LiYAlSi2(100) surface (Imm2, No. 44), 6.0 Å film by PBE => average distance from each atom to its closest neighbor 2.623 angstrom, separation of the film's two opposite outermost atomic planes 4.218 angstrom, min. internuclear distance 2.381 angstrom
TaSiAs(100) surface (P4/nmm, No. 129), 5.2 Å film by rVV10 => N(E) within ~0.2 eV of EF 0.809 states/eV per atom
TiNbO4(010) surface (Cmmm, No. 65), 13.6 Å film by PBE => average distance from each atom to its closest neighbor 1.962 angstrom, separation of the film's two opposite outermost atomic planes 12.96 angstrom, min. internuclear distance 1.829 angstrom
In2B2AlSb5 (C222_1, No. 20) by PET-OMat-S (machine-learned potential) => bulk modulus 55 GPa
B2 ScAg, substitutional Au on the Ag site (Au_Ag), 1 in 16 by r2SCAN => length of lattice vector a 3.416 angstrom, ⟨d⟩ from the doped site to its 8 NNs 2.927 angstrom, ΔV/V (per-atom volumes) -0.200 %
B2PN (Cm, No. 8) by r2SCAN => electron effective mass 0.39 mₑ
4Hc-TaSe2 (P63mc), sheet, 4 layers by LDA => N(E) within ~0.2 eV of EF 0.784 states/eV per atom
tetragonal zirconium(IV) oxide(100) surface, 3.6 Å film by LDA => ionization energy 6.45 eV
InAl2N2As (I-4m2), Fe substituting for In, 1 in 5 by LDA => N(E) within ~0.4 eV of EF 0.285 states/eV per atom, spin polarization near the Fermi level -36.59 %, net spin magnetic moment per cell 3.818 μB, maximum site-projected spin moment 2.991 μB
TaFe (Pm-3m, No. 221) by EAM (force field) => Hill shear modulus 48.84 GPa, E_VRH 134.1 GPa, ΔH_mix from the Im-3m end members Ta and Fe -425.7 meV/atom, Poisson's ratio (Voigt–Reuss–Hill average) 0.373, isotropic aggregate VP 4.122 km s⁻¹, shear sound speed (polycrystalline) 1.855 km s⁻¹; vs measured: Ta0.5Fe0.5 (alloy, R-3m): Young's modulus 271 GPa (nanoindentation)
Li4Bi2NbSbO12 (Imm2, No. 44) by PBE (remark: doubtful) => direction-averaged hole mass mh (harmonic mean) 3.499 mₑ
zinc blende copper monobromide by PET-OMAD-S+D3(BJ) (machine-learned potential) => Hill shear modulus 8.75 GPa, E_VRH 25.04 GPa, C11 66.65 GPa, C12 58.34 GPa, C44 14.33 GPa, Poisson's ratio (Voigt–Reuss–Hill average) 0.432; vs measured: C11 43.5 GPa, C12 34.9 GPa, C44 14.7 GPa
AsPN2F4 (Cm, No. 8), substitutional C on the N site (C_N) (site 1 of 2), 1 in 6 by HSE06@PBE => calculated E_LUMO − E_HOMO 2.459 eV, net spin magnetic moment per cell 1 μB, maximum site-projected spin moment 0.244 μB
HfTi2NbN4 (P3m1, No. 156), substitutional Mo on the Ti site (Mo_Ti) (site 1 of 2), 1 in 8 by PBEsol => N(E) within ~0.4 eV of EF 0.415 states/eV per atom
InGa4AlN6 (P3m1), neutral N vacancy (site 5 of 6), 36-atom cell, from the pure elements by PBE => ΔEf 4.76 eV
ZrSe2 (zirconium(IV) selenide) (Pca2_1, No. 29), (100) surface plane, 6.7 Å film by rSCAN => electron affinity (EA) 3.34 eV; vs measured: ZrSe2 (P-3m1): electron affinity 5.02 eV ((001) face, photoemission threshold minus known band gap)
Ti3VC2N2 (R3m, No. 160) by revPBE => N(E) within ~0.4 eV of EF 0.405 states/eV per atom
NaAgCl2(110) surface (P4/mmm, No. 123), 11.0 Å film by PBEsol => average distance from each atom to its closest neighbor 2.710 angstrom, separation of the film's two opposite outermost atomic planes 8.456 angstrom, min. internuclear distance 2.644 angstrom
cubic aluminium nitride(110) surface (F-43m, No. 216), 14.0 Å film by PBE0@PBE => ionization energy 6.97 eV; vs measured: AlN (P63mc): ionisation energy 9.5 eV (air-exposed epitaxial film, unchanged after sputter and anneal, synchrotron ARUPS)
ordered Mg0.6Zn0.4O (Immm, No. 71) by PBEsol => length of lattice vector a 2.998 angstrom, b 4.233 angstrom, lattice constant c 14.98 angstrom
InAlO3 (P63/mmc), (10-10) surface, 8.5 Å film by r2SCAN => ionization energy 5.90 eV
MnCo (P-6m2), (11-20) surface, 6.1 Å film by PBEsol (remark: doubtful) => E_surf 3.26 J/m2
HfSSe, sheet by LDA => electron affinity (EA) 5.25 eV
FeCl2 (P42/mnm), (100) surface, 11.9 Å film by PBE (remark: not the ground state) => E_surf 0.00 J/m2
ZrPtSi (Pnma, No. 62), substitutional Zn on the Pt site (Zn_Pt), 1 in 8 by PBE => length of lattice vector a 6.631 angstrom, b 3.939 angstrom, lattice constant c 7.607 angstrom, ⟨d⟩ from the doped site to its 4 NNs 2.535 angstrom, ΔV/V (per-atom volumes) 0.083 %
TaNb4CN4 (P3m1, No. 156), neutral B in an interstitial position (B_i), 40-atom cell by PBE => maximum host-atom displacement Δr_max 0.072 angstrom
ZrRuN2(11-20) surface (R-3m, No. 166), 6.6 Å film by PBEsol => electron work function 4.04 eV
1T-titanium(IV) selenide (P-3m1, No. 164) by PBE+D3(BJ) => length of lattice vector a 3.481 angstrom, lattice constant c 5.850 angstrom, crystallographic density Dx 5.568 g/cm^3, average distance from each atom to its closest neighbor 2.541 angstrom, mean interlayer d-spacing 5.850 angstrom; vs measured: a = 3.54 Å, density 5.26 g/cm³ (hexagonal)
TaTe2 (tantalum(IV) telluride), 2D form by PBEsol => electron work function 4.92 eV
Cd3Mg3SSe5 (P3m1, No. 156) by PBE => calculated widest band gap in the vicinity of the Fermi level 1.129 eV, calculated E_LUMO − E_HOMO 1.129 eV
Hg3S2Te (P3m1), (11-20) surface, 8.8 Å film by PBEsol => calculated band gap 0.77 eV
CuAl3(010) surface (C2/m, No. 12), 5.6 Å film by PBEsol => E_surf 1.16 J/m2